Simulation summary

monoclinic zirconium diselenide (ZrSe2) (P2_1/c, no. 14), (100) surface plane, 19.2 Å thick film; r2SCAN; ionization energy: 5.8 eV [measured: ZrSe2 (P-3m1): ionisation energy = 6.12 eV (single crystal, (001) face, photoemission)]
tetragonal F1 P1 Sr1 Zn1(100) surface (P4/nmm, no. 129), 4.0 Å thick film; vdW-DF2; ionization energy: 4.3 eV
trigonal Ca1 Cd2 Sb2(10-11) surface (P-3m1, no. 164), 14.2 Å thick film; HSE06@PBE; ionization energy: 4.6 eV
rhombohedral Mo1 S1 Te1 (R3m, no. 160), ultrathin sheet, 1-layer slab; r2SCAN (remark: doubtful); ionization energy: 4.5 eV
2H-WS2 (P63/mmc), sheet, 5 layers; rev-vdW-DF2; ionization energy: 5.4 eV [measured: WS2 (R3m): ionisation energy = 5.74 eV (film, 1 layer)]
monoclinic Hf1 S4 Ti1(010) surface (Pc, no. 7), 12.4 Å thick film; r2SCAN; ionization energy: 6.4 eV
BN (P-6m2), sheet, 2 layers; HSE06 (remark: doubtful); ionization energy: 6.6 eV
cotunnite-type strontium hydride(001) surface (Pnma, no. 62), 7.2 Å thick film; HSE06@PBE; ionization energy: 5.2 eV
monoclinic Bi1 Sb1 Te3 (C2/m, no. 12), ultrathin sheet, 1-layer slab; PBE+D3(BJ); ionization energy: 5.1 eV
SnGeBi4Te8 (P-1), sheet, 2 layers; rVV10; ionization energy: 5.1 eV
alpha-tin monoxide, ultrathin sheet, 3 ML; r2SCAN+rVV10; ionization energy: 4.5 eV [measured: SnO (P4/nmm): ionisation energy = 4.65 eV (film, p-type, measured in air, photoelectron spectroscopy in air)]
orthorhombic As3 B1 In2(100) surface (Imm2, no. 44), 3.9 Å thick film; PBEsol; ionization energy: 5.0 eV
1T-platinum diselenide, ultrathin sheet, 1-layer slab; PBE+D3(BJ); ionization energy: 5.6 eV
alpha-cristobalite SiO2 (P43212), (100) surface, 7.6 Å film; HSE06@PBE; ionization energy: 9.4 eV [measured: SiO2 (amorphous): ionisation energy = 9.4 eV]
orthorhombic Al1 As3 Ga1 In1(010) surface (Imm2, no. 44), 4.2 Å thick film; LDA; ionization energy: 5.4 eV
H2MnO2, neutral Mn vacancy in a sheet, 35-atom cell; PBEsol (remark: not the ground state); ionization energy: 2.7 eV